DFT results

* RhPoBr, V_Po^0 center in a sheet, 36-atom simulation cell, with respect to the elemental phases: r2SCAN meta-GGA defect formation enthalpy ΔHf 3.0 eV
* orthorhombic BeGeN2(100) (Pna21), 7.7 Å slab: HISS (remark: doubtful: it includes the strain energy of another functional's geometry) γ_surf 2.3 J/m2
* tetragonal Zr2Rh2Ag intermetallic (P4/mbm), (100) surface, 7.5 Å slab: GGA-PBEsol (remark: doubtful) mean density of states in a window of roughly ±0.2 eV centred on EF 0.908 states/eV per atom
* tetragonal strontium calcium germanide (SrCaGe) (P4/nmm), (100) surface, 22.0 Å slab: r2SCAN meta-GGA γ_surf 0.7 J/m2
* Hf4GePN2 (P-6m2): PET-MAD-S 1.6 (machine-learned potential) bulk modulus B 183 GPa
* monoclinic Ga3Al3As2Sb4 (Pm), Ga_Sb^0 center (site 3 of 4), 24-atom simulation cell, with respect to the elemental phases: SevenNet-l3i5 (machine-learned potential) defect formation enthalpy ΔHf 1.0 eV
* GaSb (P42/mnm), (001) surface, 8.7 Å film: HSE06 hybrid DFT calculated energy gap 1.2 eV [lab value: bulk GaSb (zincblende, F-43m): band gap 0.81 eV (4 K)]
* tetragonal Hf4Ta3MoNb4 intermetallic (I4mm): GGA-PBEsol mean density of states in a window of roughly ±0.4 eV centred on EF 1.352 states/eV per atom, E_mix (ref. HfTaNb and HfMoNb, both P4/nmm) 8.147 meV atom⁻¹
* AuCu3-type TmPt3: GGA-PBEsol net spin moment 0.5 μB/atom
* zinc-blende CdTe (F-43m), Ru substituting for Cd, 1 in 16: r2SCAN meta-GGA a-axis lattice constant 6.522 Å, average distance from the impurity site to the 4 nearest atoms 2.631 Å, change in cell volume per atom -1.597 %
* cubic Sc2RhZn intermetallic (Fm-3m), Sc_Zn^0 center, 32-atom simulation cell, with respect to the elemental phases: PET-OMAD-S (machine-learned potential) defect formation enthalpy ΔHf 1.5 eV
* TaN (P-62m), Pd substituting for Ta (3-fold site), 1 in 18: r2SCAN meta-GGA a-axis lattice constant 5.210 Å, c lattice constant 2.905 Å, average distance from the impurity site to the 3 nearest atoms 2.165 Å, change in cell volume per atom 0.219 %
* rhombohedral InGa2B2As5 (R3m), Al_B center (site 2 of 2), substitution level 1/8: HSE06 hybrid DFT calculated max. energy gap near EF 0.232 eV, calculated gap between the highest occupied and lowest unoccupied levels 0.232 eV
* trigonal Ti4Mo4C3N5 (P3m1): HSE06 hybrid DFT (remark: doubtful: it includes the strain energy of another functional's geometry) formation energy per atom -0.7 eV atom⁻¹
* cubic Y4Sb3Bi (Pm-3m), Se_Bi center, substitution level 1/4: r²SCAN+D3(BJ)-ATM (remark: doubtful) substitution energy -2.0 eV
* cubic cobalt nickel copper silicide (CoNiCuSi) (F-43m): EV93 (remark: doubtful) largest on-site spin moment 0.329 μ_B
* monoclinic cesium rubidium indium iodide (Cs2RbInI4) (P2/m), Br_I center (next to 3 Cs, 1 In and 2 Rb), substitution level 1/16: HSE06 hybrid DFT a-axis lattice constant 9.196 Å, unit cell dimension b 5.297 Å, c lattice constant 9.209 Å, average distance from the impurity site to the 6 nearest atoms 3.657 Å, change in cell volume per atom -0.924 %
* K2PbSnAs2 (P3m1), (11-20) surface, 8.4 Å film: TM ionisation energy 3.3 eV
* orthorhombic tantalum rhodium silicide (TaRhSi) (Pnma): r2SCAN meta-GGA mean density of states in a window of roughly ±0.4 eV centred on EF 0.299 states/eV per atom
* tetragonal strontium palladium phosphide (SrPd2P4) (I4/mmm), (100) surface, 6.9 Å slab: r2SCAN meta-GGA mean nearest-neighbour distance 2.351 Å, separation of the film's two opposite outermost atomic planes 6.603 Å, minimum distance between any two atoms 2.179 Å
* trigonal Cs3H2Br (P-3m1): r2SCAN meta-GGA a-axis lattice constant 4.745 Å, c lattice constant 11.69 Å
* orthorhombic Cu2AsSe2S (Cmc21): PET-OMat-S (machine-learned potential) bulk modulus B 48 GPa
* MgZr3Pt2PdIn2 (Amm2), (010) surface, 13.1 Å film: r2SCAN meta-GGA mean nearest-neighbour distance 2.711 Å, separation of the film's two opposite outermost atomic planes 11.30 Å, minimum distance between any two atoms 2.601 Å
* orthorhombic barium gadolinium cobalt oxide (BaGd2CoO5) (Immm), Ni_Co center, substitution level 1/4: GGA-PBEsol substitution energy 0.4 eV
* CuIn2AsTe2 (I-4m2): GGA-PBEsol stiffness matrix element C44 30.01 GPa, VRH Poisson's ratio 0.314, isotropic aggregate VP 3.712 km/s, isotropic aggregate VS 1.934 km/s, Debye temperature derived from elastic moduli 209.3 K
* monoclinic barium calcium palladium oxide (BaCaPdO3) (C2/c): r2SCAN meta-GGA Ba–neighbour distance averaged over the 7 closest atoms 2.669 Å, Ca–neighbour distance averaged over the 7 closest atoms 2.627 Å
* Al8N7P (Cm), Si substituting for N (site 1 of 7), 1 in 14: GGA-PBEsol (remark: doubtful: the moment doesn't fit the electron count, so bands are partly filled on this k-mesh) net μ_spin per cell 0.755 μ_B, largest on-site spin moment 0.100 μ_B
* BaBePH (P3m1): r2SCAN meta-GGA stiffness matrix element C44 53.42 GPa, VRH Poisson's ratio 0.204, isotropic aggregate VP 5.364 km/s, isotropic aggregate VS 3.272 km/s, Debye temperature derived from elastic moduli 415.2 K
* tetragonal strontium nickel antimonide (Sr3Ni4Sb4) (I-42m), Ca_Sr center, substitution level 1/9: optB88-vdW (remark: doubtful: it includes the strain energy of another functional's geometry) substitution energy 0.0 eV
* orthorhombic Ag2GeS3(010) (Imm2), 11.6 Å slab: PET-OMat-S (machine-learned potential) γ_surf 0.2 J/m2
* tetragonal strontium platinum aluminum silicide (SrPtAl2Si) (I4mm): r2SCAN meta-GGA mean atomic volume 20 Å³ per atom
* orthorhombic NaPoSeS (F222): GGA-PBEsol mean density of states in a window of roughly ±0.4 eV centred on EF 0.236 states/eV per atom